Computed values

crystal, symmetry, functional, result, measured
rock-salt InAs, Fm-3m, PET-MAD-S 1.6 (machine-learned potential), volume 23.0 Å³/atom, InAs (F-43m): volume 27.79 Å³/atom (diffraction)
ordered Sn₀.₅Ge₀.₁Si₀.₄, "Imm2, orthorhombic", PBE+D3, computed band gap 0.40 eV, -